Computed values

r2SCAN gives NdNiSn (Pnma) (remark: 4f moments left out) a magnetic moment per atom of 0.00 μ_B/atom. In the lab, it shows a saturation moment per atom of 0.64 μB (single crystal, in a saturating field, along b, 2 K, SQUID magnetometry). r2SCAN+rVV10 predicts that Rb3SbTe4 (P1) has a magnetic moment per atom of 0.00 μ_B/atom.